1. tetragonal CsAgCl2 in P4/nmm: r2SCAN+rVV10 (remark: without LO-TO splitting) ω_max(Γ) 231 1/cm
2. monoclinic CaWF5 in C2/c: r2SCAN+U (remark: without LO-TO splitting) ω_max(Γ) 605 1/cm
3. cubic Y3Bi5O12 in I-43m: r2SCAN (remark: without LO-TO splitting) ω_max(Γ) 640 1/cm
4. LaPtGe2 in Cmcm: r2SCAN (remark: without LO-TO splitting) ω_max(Γ) 231 1/cm
5. Sr6MgRu2O12 in C2/m: r2SCAN (remark: without LO-TO splitting) ω_max(Γ) 802 1/cm
6. LiCo5S8 in F-43m: r2SCAN (remark: without LO-TO splitting) ω_max(Γ) 460 1/cm
7. trigonal VBr2 in P-3m1: r2SCAN+U+rVV10 (remark: without LO-TO splitting) ω_max(Γ) 258 1/cm
8. cubic Sr2YAsO6 in Fm-3m: r2SCAN (remark: has imaginary modes; without LO-TO splitting) ω_max(Γ) 815 1/cm
9. orthorhombic Mg4(CN2)N2 in Pnma: r2SCAN (remark: has imaginary modes; without LO-TO splitting) ω_max(Γ) 2119 1/cm
10. orthorhombic KZnPO4 in Pna2_1: r2SCAN (remark: has imaginary modes; without LO-TO splitting) ω_max(Γ) 1145 1/cm
11. monoclinic SrYGaS4 in P2_1/m: r2SCAN (remark: has imaginary modes; without LO-TO splitting) ω_max(Γ) 402 1/cm
12. Ba4In2Te2S5 in P4/mbm: r2SCAN+rVV10 (remark: without LO-TO splitting) ω_max(Γ) 357 1/cm
13. Y(ClO4)3 in P63/m: r2SCAN (remark: without LO-TO splitting) ω_max(Γ) 1281 1/cm
14. cubic NiCo4S8 in F-43m: r2SCAN (remark: without LO-TO splitting) ω_max(Γ) 380 1/cm
15. CoSbF5 in C2/c: r2SCAN+U (remark: has imaginary modes; without LO-TO splitting) ω_max(Γ) 540 1/cm
16. tetragonal CuHg2BSe4 in I-4: r2SCAN (remark: without LO-TO splitting) ω_max(Γ) 536 1/cm
17. monoclinic C7H16NPSi in P2_1/m: r2SCAN+rVV10 (remark: without LO-TO splitting) ω_max(Γ) 3110 1/cm
18. rhombohedral RbTmO2 in R-3m: r2SCAN (remark: without LO-TO splitting) ω_max(Γ) 497 1/cm
19. In2HfTeO8 in Cmmm: r2SCAN (remark: without LO-TO splitting) ω_max(Γ) 772 1/cm
20. triclinic Gd3BiO7 in P-1: r2SCAN (remark: without LO-TO splitting) ω_max(Γ) 666 1/cm
21. tetragonal La2HfN2Se2 in I4/mmm: r2SCAN (remark: without LO-TO splitting) ω_max(Γ) 547 1/cm
22. rhombohedral Al6C3N2 in R-3m: r2SCAN (remark: without LO-TO splitting) ω_max(Γ) 858 1/cm
23. β-GaTe: r2SCAN+rVV10 (remark: without LO-TO splitting) ω_max(Γ) 288 1/cm [experimental value: GaTe (P63/mmc): highest zone-centre phonon = 287.3 cm⁻¹ (film, 9 nm, Raman)]
24. tetragonal Ag3Ni2F7 in I4/mmm: r2SCAN+U (remark: has imaginary modes; without LO-TO splitting) ω_max(Γ) 511 1/cm